Calculated properties

At the r²SCAN level, Y₂Fe₃Ru in R-3m shows a bulk modulus B_0 of 114 GPa.
At the r²SCAN level, Y2CoRu3 in R-3m shows a bulk modulus B_0 of 155 GPa.
As measured, Cr2N (P-31m) has a bulk modulus of 275 GPa (powder, synchrotron X-ray diffraction in a diamond anvil cell). At the PBEsol level, β-Cr₂N shows a bulk modulus B_0 of 316 GPa.
According to r²SCAN, BiGaO₃ in R3c has a bulk modulus B_0 of 117 GPa.
At the r2SCAN+U level, Cu₅Sc₂AlF₂₄ in P2/m shows a bulk modulus B_0 of 60 GPa.
At the r²SCAN level, ZnGa₂SnN₄ in Pna2₁ shows a bulk modulus B_0 of 174 GPa.
According to r²SCAN, Mn₄FeCo₇Zn₈ in P1 has a bulk modulus B_0 of 131 GPa.
According to r²SCAN, Hf2Ni6Ga5 in Pm-3 has a bulk modulus B_0 of 171 GPa.
At the r²SCAN level, Y4Fe3CoB4 in P-42m shows a bulk modulus B_0 of 89 GPa.
According to r²SCAN, Ti3SiO in Cmcm has a bulk modulus B_0 of 182 GPa.
At the r2SCAN+rVV10 level, CoIBr in I2₁2₁2₁ shows a bulk modulus B_0 of 14 GPa.
At the r²SCAN level, brezinaite (Cr₃S₄) in C2/m shows a bulk modulus B_0 of 75 GPa.
According to r²SCAN, Ca₂₁Bi₈Br₁₈ in Fm-3m has a bulk modulus B_0 of 22 GPa.
According to PBEsol, W19MoSi4 in P4/mmm has a bulk modulus B_0 of 302 GPa.
At the r²SCAN level, CaTiN₂ in Pmmn shows a bulk modulus B_0 of 131 GPa.
According to r²SCAN, CoAl₂ in C2/m has a bulk modulus B_0 of 139 GPa.
At the r²SCAN level, LiB₂CN in Pnma shows a bulk modulus B_0 of 247 GPa.
At the r²SCAN level, LiP in P2₁/c shows a bulk modulus B_0 of 42 GPa.
According to r2SCAN+U, K₅Fe₇O₁₃ in F23 has a bulk modulus B_0 of 33 GPa.
According to r²SCAN, Pd₄Te in Fdd2 has a bulk modulus B_0 of 136 GPa.
At the r2SCAN+rVV10 level, Cd₂Zn₅Fe₂S₁₀ in P-4 shows a bulk modulus B_0 of 58 GPa.
According to r²SCAN, Ca2RuH6 in Fm-3m has a bulk modulus B_0 of 61 GPa.
According to r²SCAN, Mn₂AsTe in P-6m2 has a bulk modulus B_0 of 64 GPa.
At the r²SCAN level, Co₃NiAlSi₃ in Pm shows a bulk modulus B_0 of 181 GPa.